Formula; Symmetry; System; expt.; Method; Atomic volume [Å³ per atom]
orthorhombic Y2OS2; Cmc2_1; -; Y2OS2 (P21/c): volume = 19.20 Å³/atom (293 K, diffraction); optPBE-vdW; 20
Li2ThSnSe4; P2/m; -; -; optB88-vdW; 25
trigonal RbCu3TeSe; P3m1; -; -; r2SCAN; 29
MoV2C2; R-3m; -; -; OFR2; 11
cubic Nb6InBi; Pm-3; -; -; PET-OMAD-S (machine-learned potential); 18
orthorhombic TaNbAsP; Imm2; -; -; HSE06; 16
monoclinic Ga2Te5; C2/m; -; -; rVV10; 33
Cd4S3Te; Pm; -; -; HSE06; 28
orthorhombic Ti3V2WRh3Ga3; Imm2; -; -; PBEsol; 14
triclinic Mo3WO12; P1; (001) biaxial strain, ε = +3%; -; r²SCAN+SOC; 13
Ti3Li; P4/mmm; -; -; HSE06; 18
tetragonal AlN; P4_2/mnm; -; AlN (P63mc): volume = 10.43 Å³/atom (diffraction); r2SCAN; 11